DFT results

r2SCAN+rVV10 gives ScKS₂ [R-3m, rhombohedral] an atomic volume of 22.7 Å^3/atom. When it is measured, the volume is 22.76 Å³/atom (292 K, diffraction).
r2SCAN+U gives FeLi₂O₃ [P-1, triclinic] an atomic volume of 8.6 Å^3/atom.